Calculated properties

formula  space group  system  theory  remark  result  measured
orthorhombic CrB  Pnma, orthorhombic  -  DFT (PBEsol)  -  cell volume per atom 8.2 Å3/atom  CrB (Cmcm): volume = 8.50 Å³/atom (diffraction)
orthorhombic CaCd2S3  Cmmm, orthorhombic  -  DFT (PBEsol)  -  enthalpy of formation -0.77 eV per atom  -
D022 VNi3  -  +0.5% uniaxial strain along [001]  DFT (PBEsol)  -  computed energy gap 0.00 eV  -
beta-Cu2HgI4  I-42m  -  DFT (PBEsol)  -  directionally averaged hole effective mass (harmonic mean) 0.366 m_e  -
hexagonal LaAl3C3  P63/mmc, hexagonal  at 3 GPa  rev-vdW-DF2  -  D(E) averaged from about 0.4 eV below to about 0.4 eV above E_F 0.178 states/eV per atom  -
rhombohedral Cs2SBr3I3  R3m, rhombohedral  -  DFT (PBE)  doubtful: it includes the strain energy of another functional's geometry  enthalpy of formation -0.83 eV per atom  -
GaAl2N3  Cm  -2.4% uniaxial strain along [100]  DFT (PBE)  -  maximum distance from Al to its first-shell neighbors 1.907 Å; average strain perpendicular to the loading direction 0.572 %  -
cubic CaSrSn2O6  Fm-3m, cubic  -  DFT (PBEsol)  -  computed E_g^dir 1.536 eV  -